According to rev-vdW-DF2, Ni2TaAl (Fm-3m) has a cell volume per atom of 13.2 Å3/atom.

When Li2B4O7 (I41cd) is measured, the refractive index is 1.613 (single crystal, at 546.07 nm, in the basal plane, 298 K) and the size of the birefringence is 0.055 (at 1014 nm). At the RPBE level, Li2B4O7 (I41cd, tetragonal) (remark: it relaxed far from the starting structure; of the electrons alone, at long wavelengths) shows a n of 1.57 and a refractive index anisotropy (Δn) of 0.0547.

When TiS3 (P21/m) is measured, the band gap is 1.3 eV. At the LC-ωPBE level, TiS3 (P21/m, monoclinic) (on the r2SCAN+rVV10 structure) shows a calculated min. direct gap of 5.81 eV.

Experiment gives ZnCr2S4 (Fd-3m) a bulk modulus of 96 GPa (300 K, synchrotron powder XRD in a diamond anvil cell with helium). At the r2SCAN, Reuss's bound at 300 K level, spinel ZnCr2S4 (Fd-3m, cubic) shows a bulk modulus K of 93 GPa.